Simulation summary

crystal	symmetry	method	result	lab value
2H-barium cobaltate	-	r2SCAN	cell volume per atom 13.0 Å³ per atom	BaCoO3 (P-6m2): volume = 13.11 Å³/atom (diffraction)
TiZnCu2S4	I-4	r2SCANh	calculated band gap 1.57 eV	-
CuK2CsO2	I4/mmm	r2SCAN	magnetic moment 0.00 μ_B/atom	-
gamma-cuprous iodide	-	PBEsol's bands and phonons, by Fröhlich's formula	Fröhlich coupling constant α of the more strongly coupled carrier 0.5	-